Calculations on a Pb atom occupying a Sn lattice site (Pb(Sn)) in chalcopyrite ZnSnAs2 (1 in 8) with HISS yield a calculated largest gap near EF of 0.949 eV and a calculated E_LUMO − E_HOMO of 0.949 eV. Experimentally, undoped ZnSnAs2 (I-42d) has a band gap of 0.73 eV.
With DD-PBE0, we obtain for LiAgCl2 (space group P-4m2, No. 115) a calculated largest gap near EF of 5.662 eV and a calculated E_LUMO − E_HOMO of 5.662 eV.
With B3PW91, we obtain for a Li atom occupying a Ga lattice site (Li(Ga)) in wolframite-type GaTaO4 (space group P2/c, No. 13) (1 in 4) a calculated largest gap near EF of 3.887 eV, a calculated E_LUMO − E_HOMO of 0.000 eV, a net magnetic moment of the simulation cell (spin only) of 2 Bohr magnetons and a largest local magnetic moment (spin contribution) of 0.395 Bohr magnetons. Measurements on undoped GaTaO4 (P2/c) find a band gap of 4.61 eV (powder, diffuse reflectance).
Calculations on AgIn5S4Se4 (space group P-42m) with B1WC yield a calculated largest gap near EF of 1.200 eV and a calculated E_LUMO − E_HOMO of 1.200 eV.
Calculations on Ag substituting for Sr in BaSrTiS4 (space group P21/m) (1 in 4) with vdW-DF2 yield a calculated largest gap near EF of 1.631 eV and a calculated E_LUMO − E_HOMO of 0.196 eV.
With DFT-r2SCAN, we obtain for a neutral vacant Te site (Va(Te)) in K3NbSeTe3 (space group R3m, No. 160) (32-atom cell) a calculated largest gap near EF of 0.865 eV and a calculated E_LUMO − E_HOMO of 0.215 eV.
Calculations on Sb substituting for As (site 2 of 2) in orpiment (As2S3) (space group P21/c) (1 in 16) with HSE06+D3(BJ) yield a calculated largest gap near EF of 2.674 eV and a calculated E_LUMO − E_HOMO of 2.674 eV. Experimentally, undoped As2S3 (monoclinic, P21/c) has a band gap of 2.5 eV.
Calculations on a Pd atom occupying a Si lattice site (Pd(Si)) (site 3 of 3) in BaSi2 (space group Pnma, No. 62) (1 in 16) with rev-vdW-DF2 yield a calculated largest gap near EF of 0.319 eV and a calculated E_LUMO − E_HOMO of 0.102 eV. Experimentally, undoped BaSi2 (orthorhombic, BaSi2 type, Pnma) has a band gap of 1.3 eV (300 K, indirect; one of two listed values).
Calculations on a neutral Mg vacancy (site 2 of 2) in Mg2SnSiN4 (space group P21) (32-atom cell) with AM05 yield a calculated largest gap near EF of 1.758 eV and a calculated E_LUMO − E_HOMO of 0.022 eV.
With DFT-HSE06, we obtain for S substituting for O in Ca2LaBiO6 (space group R-3) (2.38% S) a calculated largest gap near EF of 3.404 eV and a calculated E_LUMO − E_HOMO of 3.404 eV.
With DFT-r2SCAN, we obtain for Be2Sn2P3As (space group C2, No. 5) a calculated largest gap near EF of 1.071 eV and a calculated E_LUMO − E_HOMO of 1.071 eV.
With r2SCAN+D3(BJ), we obtain for an In atom occupying a Ge lattice site (In(Ge)) (site 2 of 2) in HfGe3O8 (space group C2/m, No. 12) (1 in 9) a calculated largest gap near EF of 2.898 eV and a calculated E_LUMO − E_HOMO of 0.000 eV.
With DFT-HSE06, we obtain for a Sn atom occupying a Ta lattice site (Sn(Ta)) in monoclinic LaTaO4 (12.5% Sn) a calculated largest gap near EF of 3.243 eV, a calculated E_LUMO − E_HOMO of 1.946 eV, a net magnetic moment of the simulation cell (spin only) of 1 Bohr magnetons and a largest local magnetic moment (spin contribution) of 0.524 Bohr magnetons.
Calculations on a Cd atom occupying a Cu lattice site (Cd(Cu)) in 2H-CuAlO2 (1 in 8) with DFT-HSE06 yield a calculated largest gap near EF of 1.283 eV, a calculated E_LUMO − E_HOMO of 0.409 eV, a net magnetic moment of the simulation cell (spin only) of 1 Bohr magnetons and a largest local magnetic moment (spin contribution) of 0.188 Bohr magnetons.
With DFT-HSE06, we obtain for a Bi atom occupying a Sb lattice site (Bi(Sb)) in RbKNaSb (space group P-3m1, No. 164) (1 in 8) a calculated largest gap near EF of 0.794 eV and a calculated E_LUMO − E_HOMO of 0.794 eV.
Calculations on a neutral vacant O site (Va(O)) (next to 1 Al, 1 In and 1 Zn) in ZnInAlO4 (space group Cmcm, No. 63) (28-atom cell) with GW (G0W0 from r2SCAN) yield a calculated largest gap near EF of 3.295 eV and a calculated E_LUMO − E_HOMO of 3.295 eV.